Calculated properties

molybdic anhydride in No. 5 / rev-vdW-DF2 / V/N: 14 Å^3/atom [expt.: MoO3 (Pnma): volume = 12.69 Å³/atom (diffraction)]
Ba4Pb3Ti4Nb4O24 in No. 111 / r2SCAN / D_calc: 6.85 g/cm3 / E_hull (compound itself excluded from the hull): 53 meV per atom / cohesive energy (E_coh): 6.21 eV per atom / DOS(EF): 0.21 per eV per atom
half-Heusler MnPtSn in F-43m / r2SCAN / formation enthalpy: -0.6 eV per atom
FeVO3 in No. 33 / r2SCAN+U / magnetic moment per atom: 0.0 μ_B/atom [expt.: FeVO3 (phase not stated): saturation moment per atom = 0.03 μB (4.2 K, at 11 kG, weak net moment, vibrating coil magnetometer)]
Zr2Co2SnTe in No. 160 / HSE06 / computed VBM–CBM gap: 1.4 eV
Cu2Hg3Ga2S2Cl6 in No. 15, (11-3)-oriented surface / r2SCAN / surface energy σ: 0.1 J/m2
Na3Ba2NbP4 in No. 164 / HSE06 / formation enthalpy: -0.8 eV per atom
Sc2SnTe3Se in No. 160 / r2SCAN / D_calc: 5.25 g/cm3 / E_hull (compound itself excluded from the hull): 94 meV per atom / cohesive energy (E_coh): 4.09 eV per atom
Ti2MoC2N in P63/mmc / r2SCAN / D_calc: 6.42 g/cm3 / E_hull (compound itself excluded from the hull): 34 meV per atom / cohesive energy (E_coh): 6.87 eV per atom / DOS(EF): 0.54 per eV per atom
chalcopyrite BeSnAs2, temperature: 300 / r2SCAN+rVV10 / highest principal lattice thermal conductivity (LTC) at room temperature from an r2SCAN phonon BTE calculation: 26.26 W/m·K / average lattice thermal conductivity κL at room temperature without isotope scattering (Boltzmann transport equation, r2SCAN): 26.79 W/m·K / relative weight of four-phonon processes in the scattering of heat-conducting phonons at room temperature (r2SCAN Boltzmann transport): 7.8 % / phonon mean free path at which the normalized cumulative κL reaches 0.5 (BTE with r2SCAN, T = 300 K): 239.1 nm / lattice thermal conductivity along the a axis at room temperature from the Boltzmann transport equation with r2SCAN: 26.26 W/m·K / κL along b at room temperature (r2SCAN, phonon BTE): 26.26 W/m·K
Sn8Si4TeSe5S10 in No. 1 / r2SCAN / V/N: 27 Å^3/atom
ZnGa2GeN4 in Pmc21 / r2SCAN / lattice thermal conductivity along the a axis at room temperature from the Boltzmann transport equation with r2SCAN: 72.71 W/m·K / κL along b at room temperature (r2SCAN, phonon BTE): 73.01 W/m·K / phonon thermal conductivity along the c axis at room temperature from r2SCAN Boltzmann transport calculations: 73.18 W/m·K / phonon mean free path at which the normalized cumulative κL reaches 0.5 (BTE with r2SCAN, T = 300 K): 436.4 nm / average lattice thermal conductivity κL at room temperature without isotope scattering (Boltzmann transport equation, r2SCAN): 78.88 W/m·K / relative weight of four-phonon processes in the scattering of heat-conducting phonons at room temperature (r2SCAN Boltzmann transport): 3.3 %
Rb4Zn6Ga4SnBi12 in No. 217, without spin polarization / r2SCAN / V/N: 31 Å^3/atom
NaBi3 in Pm-3m / anisotropic Eliashberg theory in PBEsol / superconducting transition temperature from anisotropic Eliashberg theory: 7.1 K
La4C3 in I-43d / r2SCAN / V/N: 22 Å^3/atom
MgNb2O6 in Pbcn / DD-RSH-CAM with spin-orbit coupling / computed VBM–CBM gap: 6.3 eV [expt.: optical gap = 4.2 eV (single crystal, 15 K, optical absorption edge)]